Compound	Symmetry	System	Method	Remark	net magnetization [μB/atom]	experiment
CoO8Cl2	No. 148	-	r2SCAN+SOC	-	0.27	-
TaVSi	No. 189	-	PBEsol	-	0.09	-
HfCrSi(100) surface	No. 62	13.3 Å film	r2SCAN	doubtful	0.25	-
TiVFeCo	F-43m	(110) surface, 4.1 Å film	PBEsol	-	0.00	-
orthorhombic MnCoGe	-	-	PBEsol	-	1.20	saturation moment per atom = 1.287 μB (orthorhombic TiNiSi-type, literature measurement)
Hf5MnRh4(110) surface	No. 123	6.8 Å film	HSE06	-	0.28	-
Mn3Ga2Al2	-	(100) slab, about 8 Å thick (on the ordered crystal's own axes)	PBEsol	-	1.03	-
cupric molybdate-III(100) surface	No. 2	9.3 Å film	PBEsol	not the ground state	0.17	-
Rh6CuAg7	Amm2	-	PBEsol	-	0.04	-
VGaO3(010) surface	No. 63	12.1 Å film	r2SCAN	not the ground state	0.40	-
GdB2 (gadolinium diboride)	-	(11-20) slab, about 8 Å thick, with Hf for the outermost Gd	PBEsol	-	1.38	-
Hf3TaFe4(110) surface	No. 123	4.3 Å film	r2SCAN	-	0.50	-
MnFeAu4Pd3	No. 8	-	r2SCAN	-	0.91	-
RhCo	No. 164	-	HSE06	doubtful: the cells may be in different spin or electronic states, so their differences needn't come from the stated change	1.26	-
GdAg2(101) surface	No. 139	13.7 Å film	HSE06	-	2.48	-
NbPdZn2	-	(110) film, about 8 Å thick (on the ordered crystal's own axes), with Ti for the outermost Nb	PBEsol	-	0.12	-
MnPt3Sb8	R-3	(0001) surface, 11.1 Å film	GAM	not the ground state	0.26	-
Mn3PtS8	No. 166	atomically thin sheet, 2 layers	HISS	-	0.75	-
TaMn2S6	No. 12	atomically thin sheet, 2 layers	HSE06	doubtful: the k-mesh, or the interpolation on it, may be too coarse	0.75	-
TiP (titanium(III) phosphide)	No. 109	-	SOGGA	-	0.19	-
ScHfRhCo(110) surface	No. 216	4.5 Å film	optB86b-vdW	-	0.00	-
AlB2-type chromium diboride(11-20) surface	-	4.4 Å film	r2SCAN+rVV10	-	0.29	-
TiMnCrO6	P312	-	r2SCAN	not the ground state	0.56	-
MnFe3Co	No. 44	-	LDA	doubtful	0.12	-
RbCrSe2	R3m	-	r2SCAN+SOC	-	0.75	-
VCl3 (vanadium trichloride)	No. 162	atomically thin sheet, 2 layers	PBEsol+SOC	-	0.50	-
WVO4	No. 31	-	r2SCAN	-	0.36	-
BaSr2RhO5	Immm	(100) surface, 7.6 Å film	HSEsol	-	0.11	-
Cr2Pd3Pt5	No. 6	-	HSE06	not the ground state; doubtful: the cell isn't fully relaxed	0.64	-
D03-ordered Fe3Co	-	-	LDA	-	2.17	Fe3Co (phase not stated): saturation moment per atom = 2.5 μB (approximate peak value of Fe-Co alloys near this composition)
CaMnAsH(100) surface	No. 129	3.8 Å film	PBEsol+SOC	-	0.84	-
ZrMnPt2	No. 139	-	LDA	-	0.87	-